First-principles data

Sr2PbO3 [Immm] by DFT-PBEsol → heat of formation -2.05 eV/atom
ordered Hf$_{0.5}$Zr$_{0.5}$MoN$_2$ [P4/mmm, no. 123] by rVV10 (remark: doubtful: it includes the strain energy of another functional's geometry) → heat of formation -0.93 eV/atom
Ga [Cmce] by optB88-vdW → average volume per atom 20.3 A^3/atom [lab value: volume 19.47 Å³/atom (diffraction)]
CaMg$_3$O$_4$ [Pm$\bar{3}$m, no. 221] by DFT-PBEsol → polycrystalline transverse sound velocity 5.545 km/s, θ$_D$ from elastic constants 828.8 K
half-Heusler TiNiGe by DFT-PBE → calculated band gap 0.64 eV
rock-salt SrO [Fm-3m], at 9 GPa by DFT-PBEsol → Poisson's ratio (Voigt–Reuss–Hill average) 0.278, longitudinal wave velocity of the polycrystalline aggregate 6.407 km/s, polycrystalline transverse sound velocity 3.554 km/s, θ$_D$ from elastic constants 471.5 K [lab value: SrO (Fm-3m) at ambient pressure: Poisson's ratio 0.21, transverse speed of sound 3.49 km/s (240 K, Hill average of single-crystal elastic constants); SrO (rock salt, Fm-3m) at ambient pressure: longitudinal speed of sound 5.771 km/s (single crystal, 298 K, Hill average from single-crystal constants, ultrasonic pulse), Debye temperature 438.1 K (298 K, from elastic constants, Hill average of single-crystal elastic constants, ultrasonic pulse)]
MoTaCN [P3m1] by WC → density of states N(E) averaged over approximately E$_F$ ± 0.2 eV 0.401 states/eV per atom, average band velocity magnitude at E$_F$ 3.313 10⁵ m/s
TaGaN$_2$ [P3m1, no. 156], at the lattice parameters of TaAlN$_2$ by DFT (LDA) → density of states N(E) averaged over approximately E$_F$ ± 0.2 eV 0.418 states/eV per atom, average band velocity magnitude at E$_F$ 3.932 10⁵ m/s
purple plague (AuAl2) [Fm-3m], at 10 GPa by RPBE → density of states N(E) averaged over approximately E$_F$ ± 0.2 eV 0.293 states/eV per atom, average band velocity magnitude at E$_F$ 10.94 10⁵ m/s, unscreened plasma energy averaged over polarisation directions 7.766 eV, ρ$_{0λ}$ averaged over transport directions 9.751 10⁻¹⁶ Ω m²
CsRb3Cl4 [Pm-3m] by DFT-PBEsol → average volume per atom 36.8 A^3/atom
AlH3 [R-3c], at 20 GPa by PBE0 → calculated band gap 4.91 eV [lab value: AlH3 (R-3c) at ambient pressure: optical gap 3.72 eV (powder, UV-vis diffuse reflectance absorption edge)]
ordered Cd$_{0.5}$Zn$_{0.5}$S [P$\bar{4}$m2, no. 115] by DFT-PBEsol → K$_0$ 69 GPa
Cd$_2$HgS$_2$Se [I$\bar{4}$m2, no. 119] by DFT-PBEsol → heat of formation -0.45 eV/atom
burnt lime, uniaxial strain ∥ [111]: -0.8% by GW (G0W0 from PBE) → calculated band gap 5.91 eV [lab value: unstrained CaO (Fm-3m): band gap 6.9 eV (direct, from optical data)]
TaMo [P4/nmm] by DFT-r2SCAN → heat of formation -0.14 eV/atom
AgNCO [R3m, no. 160] by DFT (LDA) → CBM effective mass 0.61 m0
GaBNP [P3m1, no. 156], (0001) biaxial strain, ε = -3% by DFT-PBE → hole effective mass (harmonic mean over directions) 0.402 m0
molybdenum, 5 GPa by PET-OMAD-S (machine-learned potential) → longitudinal wave velocity of the polycrystalline aggregate 6.210 km/s, polycrystalline transverse sound velocity 3.035 km/s, θ$_D$ from elastic constants 411.1 K [lab value: Mo (Im-3m) at ambient pressure: longitudinal speed of sound 6.451 km/s (298 K, quasi-isotropic), Debye temperature 450 K (compiled low-temperature limit); Mo (bcc, Im-3m) at ambient pressure: transverse speed of sound 3350 m/s, or 3.35 km/s]
rock-salt zirconium(III) nitride by DFT (LDA) → density of states N(E) averaged over approximately E$_F$ ± 0.4 eV 0.320 states/eV per atom
ZrTaC$_2$ [P$\bar{6}$m2, no. 187] by DFT-r2SCAN → density of states N(E) averaged over approximately E$_F$ ± 0.2 eV 0.527 states/eV per atom, average band velocity magnitude at E$_F$ 4.216 10⁵ m/s, unscreened plasma energy averaged over polarisation directions 5.260 eV, ω$_p$ (basal plane) 4.841 eV, intraband plasma frequency ω$_p$ (E ∥ c) 6.012 eV, ρ$_{0λ}$ averaged over transport directions 9.248 10⁻¹⁶ Ω m²
CaCd$_2$Sb$_2$ [P$\bar{3}$m1, no. 164] by PET-OMAD-S (machine-learned potential) → Hill-averaged shear modulus G$_H$ 18.34 GPa, Hill-averaged Young's modulus 48.26 GPa, elastic constant C$_{11}$ 82.21 GPa, elastic constant C$_{12}$ 35.00 GPa, elastic constant C$_{13}$ 24.12 GPa, elastic constant C$_{33}$ 66.60 GPa
AlB2-type ZrB2 [P6/mmm], +1.6% uniaxial strain along [11-20], other dimensions held by DFT-PBEsol → intrinsic resistivity at 300 K 5.2 uOhm cm [lab value: unstrained ZrB2 (AlB2 type, P6/mmm): resistivity 9.2 μΩ cm (293 K)]
zinc-blende CdTe [F-43m] by DFT-PBE → hole effective mass (harmonic mean over directions) 0.133 m0 [lab value: hole mass 0.75 m_e (zincblende, 300 K)]
Zr2N2S [P-3m1], +1% biaxial strain in the (0001) plane by DFT-PBE → calculated band gap 0.55 eV [lab value: Zr2N2S (P63/mmc): optical gap 2.9 eV (film, nanostructure, 99 nm, ellipsometry)]
Nb [Im-3m], at 1.5 GPa by PET-OMAD-S (machine-learned potential) → longitudinal wave velocity of the polycrystalline aggregate 4.537 km/s, polycrystalline transverse sound velocity 1.604 km/s, θ$_D$ from elastic constants 209.6 K [lab value: Nb (Im-3m) at ambient pressure: longitudinal speed of sound 5068 m/s (293 K), Debye temperature 277 K (from elastic constants, T to 0 K); Nb (bcc, Im-3m) at ambient pressure: transverse speed of sound 2100 m/s, or 2.1 km/s]
HfNi$_2$Si$_2$ [Fmmm, no. 69] by DFT-PBEsol → polycrystalline transverse sound velocity 3.122 km/s, θ$_D$ from elastic constants 439.3 K
LaRu$_2$P$_2$ [I4/mmm, no. 139], at the lattice parameters of LaRu$_2$Si$_2$ by PW91 → calculated band gap 0.00 eV [lab value: unstrained LaRu2P2 (I4/mmm): band gap 0 eV (a metal, no gap)]
CdZn$_2$S$_3$ [P3m1, no. 156] by DFT-PBEsol → ρ$_{calc}$ 4.473 g/cm^3, average nearest-neighbor distance 2.348 Å, a-axis length 3.885 Å, unit cell dimension c 9.635 Å, mean distance between the cadmium site and the 4 closest atoms 2.484 Å
LuZnSn [F$\bar{4}$3m, no. 216] by PET-OMAD-S (machine-learned potential) → average volume per atom 22.4 A^3/atom
ordered Cd$_{0.5}$Zn$_{0.5}$Se [P3m1, no. 156] by SCAN (remark: doubtful: it includes the strain energy of another functional's geometry) → heat of formation -0.71 eV/atom
TaAl2 [I4/mmm] by PW91 → calculated band gap 0.00 eV
Be2Ge [Fm-3m] by DFT-PBEsol (remark: without LO-TO splitting) → top zone-centre optical mode 389 cm^-1